DFT results

Formula & Space group & System & Method & Remark & Result & experiment \\
\hline
NbZrN$_2$ & P$\bar{6}$m2 & +2.4% [11$\bar{2}$0] uniaxial strain & LDA & - & electronic DOS in a window of about ±0.2 eV centered on the Fermi energy 0.418 states/eV per atom; mean Fermi velocity ⟨v$_F$⟩ 4.139 10⁵ m/s & - \\
FeCoB2 & Pmn21 & +1.5% biaxial strain in the (010) plane & LDA & - & electronic DOS in a window of about ±0.2 eV centered on the Fermi energy 0.747 states/eV per atom; near-E$_F$ spin polarization -70.68 %; largest single-site spin moment (m$_{max}$) 0.946 μB & - \\
BaMgSi & P4/nmm & - & PBEsol & - & electronic DOS in a window of about ±0.2 eV centered on the Fermi energy 0.125 states/eV per atom; G$_{VRH}$ 25.14 GPa; isotropic Young's modulus in the Voigt–Reuss–Hill (VRH) scheme 61.61 GPa; elastic constant C$_{11}$ 80.49 GPa; elastic constant C$_{12}$ 10.84 GPa; elastic constant C$_{13}$ 23.71 GPa & - \\
YNb & Cm & -1% uniaxial strain along [100] & PBE & - & electronic DOS in a window of about ±0.2 eV centered on the Fermi energy 1.310 states/eV per atom; ΔE vs. the undeformed cell 0.344 meV atom⁻¹; tension-positive uniaxial stress -0.532 GPa & - \\
TaZrSi$_2$ & Pmmm & - & PBEsol+SOC & - & electronic DOS in a window of about ±0.2 eV centered on the Fermi energy 0.540 states/eV per atom; mean Fermi velocity ⟨v$_F$⟩ 5.458 10⁵ m/s & - \\
Ti2TaNbN4 & P2/m & +3.6% shear strain between [001] and [010] & r2SCAN+rVV10 & - & electronic DOS in a window of about ±0.2 eV centered on the Fermi energy 0.420 states/eV per atom; ΔE vs. the undeformed cell 6.840 meV atom⁻¹; tangential stress 6.112 GPa & - \\
Cd$_2$CuAuSi$_2$ & F222 & - & AM05 & - & electronic DOS in a window of about ±0.2 eV centered on the Fermi energy 0.350 states/eV per atom & - \\
delta-iron monoselenide & - & - & PBEsol & - & electronic DOS in a window of about ±0.2 eV centered on the Fermi energy 1.049 states/eV per atom; near-E$_F$ spin polarization -36.79 %; largest single-site spin moment (m$_{max}$) 1.750 μB & - \\
Pb & Fm-3m & - & r2SCAN & - & electronic DOS in a window of about ±0.2 eV centered on the Fermi energy 0.483 states/eV per atom; mean Fermi velocity ⟨v$_F$⟩ 14.66 10⁵ m/s; ħω_p (directional average) 9.493 eV; direction-averaged resistivity scaling figure of merit (ρ$_{0λ}$) 8.189 10⁻¹⁶ Ω m² & plasma energy 7.36 eV (from a Drude fit to permittivity) \\
ScPd4AuZn2 & R-3m & - & PBE & - & electronic DOS in a window of about ±0.2 eV centered on the Fermi energy 0.467 states/eV per atom & - \\
HfWO4 & P4/mmm & - & r2SCAN & - & electronic DOS in a window of about ±0.2 eV centered on the Fermi energy 0.725 states/eV per atom & - \\
Fe$_2$SbCl & - & two-dimensional (2D) nanosheet & vdW-DF-cx & - & electronic DOS in a window of about ±0.2 eV centered on the Fermi energy 0.411 states/eV per atom; near-E$_F$ spin polarization 36.03 %; largest single-site spin moment (m$_{max}$) 2.397 μB & - \\
TiSiN & I4$_1$md & +0.8% biaxial strain parallel to (001) & PBE & - & electronic DOS in a window of about ±0.2 eV centered on the Fermi energy 0.579 states/eV per atom; near-E$_F$ spin polarization 13.83 %; largest single-site spin moment (m$_{max}$) 0.475 μB; ΔE vs. the undeformed cell 0.791 meV atom⁻¹; half-trace of the in-plane stress tensor (compression negative) 1.887 GPa & - \\
PbTaS$_2$ & P6$_3$/mmc & (0001)-plane biaxial strain: -2.4%, cell clamped out of plane & SCAN & doubtful & electronic DOS in a window of about ±0.2 eV centered on the Fermi energy 0.341 states/eV per atom & - \\
In$_5$N$_2$As$_3$ & R3m & - & r2SCAN & - & electronic DOS in a window of about ±0.2 eV centered on the Fermi energy 0.124 states/eV per atom & - \\
bcc elemental tantalum & - & - & LDA & - & electronic DOS in a window of about ±0.2 eV centered on the Fermi energy 1.383 states/eV per atom; mean Fermi velocity ⟨v$_F$⟩ 5.884 10⁵ m/s & - \\
germanium & Ia$\bar{3}$ & pressure: 2 GPa & GFN1-xTB (tight binding) & - & electronic DOS in a window of about ±0.2 eV centered on the Fermi energy 0.171 states/eV per atom & - \\
CoPtSi$_2$ & P2$_1$ & - & PBE & - & electronic DOS in a window of about ±0.2 eV centered on the Fermi energy 0.405 states/eV per atom & - \\
GaAuSc & P6$_3$mc & -0.8% biaxial strain parallel to (0001) & LAK & - & electronic DOS in a window of about ±0.2 eV centered on the Fermi energy 0.576 states/eV per atom & - \\
NbNi3 & Pmmn & - & r2SCAN & - & electronic DOS in a window of about ±0.2 eV centered on the Fermi energy 0.623 states/eV per atom & - \\
Cu3SbSe4 & I-42m & - & PBE+D3(BJ) & - & electronic DOS in a window of about ±0.2 eV centered on the Fermi energy 0.325 states/eV per atom & - \\
Pt$_6$FeMn & P4/mmm & +0.5% [110] uniaxial strain & r2SCAN & - & electronic DOS in a window of about ±0.2 eV centered on the Fermi energy 0.635 states/eV per atom; near-E$_F$ spin polarization 6.51 %; largest single-site spin moment (m$_{max}$) 4.088 μB; ΔE vs. the undeformed cell 0.300 meV atom⁻¹; tension-positive uniaxial stress 1.303 GPa & - \\
Mo$_2$Hf$_2$CN$_3$ & P$\bar{6}$m2 & - & LAK & - & electronic DOS in a window of about ±0.2 eV centered on the Fermi energy 0.478 states/eV per atom & - \\
KBiNb2O6 & P4/mmm & - & PBEsol & - & electronic DOS in a window of about ±0.2 eV centered on the Fermi energy 0.435 states/eV per atom & - \\
Al$_4$NiCo$_2$ & Cm & - & r2SCAN & - & electronic DOS in a window of about ±0.2 eV centered on the Fermi energy 0.367 states/eV per atom; near-E$_F$ spin polarization -23.86 %; largest single-site spin moment (m$_{max}$) 0.909 μB & - \\
RuZr$_2$HfN$_2$ & Amm2 & - & optB88-vdW & - & electronic DOS in a window of about ±0.2 eV centered on the Fermi energy 0.678 states/eV per atom & - \\
FeTe & P4/nmm & on the lattice of FeSe & rev-vdW-DF2 & - & electronic DOS in a window of about ±0.2 eV centered on the Fermi energy 0.690 states/eV per atom; mean Fermi velocity ⟨v$_F$⟩ 3.388 10⁵ m/s; near-E$_F$ spin polarization -4.30 %; largest single-site spin moment (m$_{max}$) 1.884 μB; ħω_p (directional average) 4.194 eV; bare in-plane plasma frequency ω$_p$,ab 4.107 eV & - \\
NiCoMoSi$_6$ & I4mm & +3% biaxial strain parallel to (001) & LDA & - & electronic DOS in a window of about ±0.2 eV centered on the Fermi energy 0.387 states/eV per atom & - \\
Ag$_3$In & Fm$\bar{3}$m & - & LDA & - & electronic DOS in a window of about ±0.2 eV centered on the Fermi energy 0.261 states/eV per atom & - \\
FeMn2Ni & P4/mmm & - & PBEsol & - & electronic DOS in a window of about ±0.2 eV centered on the Fermi energy 1.317 states/eV per atom; mean Fermi velocity ⟨v$_F$⟩ 2.730 10⁵ m/s & - \\
rock-salt HfN & Fm-3m & - & r2SCAN & - & electronic DOS in a window of about ±0.2 eV centered on the Fermi energy 0.289 states/eV per atom; mean Fermi velocity ⟨v$_F$⟩ 11.46 10⁵ m/s & - \\
NiPt$_4$Si$_5$ & P3m1 & - & PBE & - & electronic DOS in a window of about ±0.2 eV centered on the Fermi energy 0.370 states/eV per atom & - \\